Simulation summary

crystal, symmetry, case, method, calculated band gap [eV], lab value
chalcopyrite CGSe, -, -, DFT-HSE06, 1.38, band gap 1.66 eV (bulk sample grown by CVD)
ferroelectric LiTaO3, R3c, -, r²SCANh, 5.18, band gap 4.7 eV
Y2SSe2, No. 12, -, DFT-PBEsol, 1.14, -
orthorhombic beryllium silicon nitride, -, (001)-plane biaxial strain: -0.8%, evGW0@r²SCAN, 6.96, -
barium dioxide, No. 12, lattice parameters set to SrO2 values, DFT-HSE06, 3.59, -
AcScTeO6, P312, +2% uniaxial strain along [0001], LMBJ, 5.16, -
KNaAg2Se2, P-3m1, -, M05-2X, 3.51, -
Na2BiSbSe4, P2/m, -, GW (G₀W₀@HSE06), 1.56, -
Bi4Te3, No. 166, -, HISS+SOC, 0.00, -
CuAg, No. 187, lattice parameters set to PdAg values, DFT-HSE06, 0.00, -
MgZr2Zn, P4mm, -, DFT-PBEsol, 0.00, -
NaAuF6, R-3m, at 1.5 GPa, DFT-r2SCAN, 2.45, -
MgZnGa6, No. 123, -, DFT-HSE06, 0.00, -
CdInSbSe, R3m, -, TPSSh, 0.34, -
CsYSeTe, No. 160, lattice parameters set to CsAcSeTe values, DFT-HSE06, 2.63, -
Mg3Cd3Se2Te4, P3m1, "+1% biaxial strain in the (0001) plane, other dimensions held", RS-DDH, 1.95, -
SrRu2O6, P-31m, -3% biaxial strain in the (0001) plane, DFT-HSE06, 0.30, "unstrained SrRu2O6 (P-31m): band gap 0.4 eV (single crystal, 10 K, Ru L3 RIXS)"
LaYCoNiSe6, No. 146, -, DFT-HSE06, 0.00, -
La4AlGa3, Cm, +1% biaxial strain in the (001) plane, vdW-DF3-opt1, 0.00, -
Sc6Au4AlIn, I4/mmm, -, vdW-DF3-opt2, 0.00, -
Al2Se5, No. 87, -, GW (G₀W₀@HSE06), 2.79, -
Ta3Mo2, No. 139, -, HSEsol, 0.00, -
CsKRb2Te2, P-3m1, -, revPBE0+SOC, 3.12, -
Ta4TeSe7, No. 156, -, optB86b-vdW, 0.00, -
disodium disulfide, No. 12, -, rSCAN, 1.69, -
L12 VRh3, -, +1.2% strain applied along the [001] axis, HISS, 0.00, -
L12 CrNi3, -, "uniaxial strain ∥ [001]: +2%, transverse dimensions constant", DFT-r2SCAN, 0.00, -
AgCd2BO4, I-42m, -, HSE12, 1.89, -
YMnIrGe2, F222, -, DFT-PBEsol, 0.00, -
TeSeO4, C2221, -, DFT-HSE06, 4.05, -
CaLaPdCu, F-43m, -, WC, 0.00, -
HgAlSI, No. 156, -, DFT (LDA), 0.50, -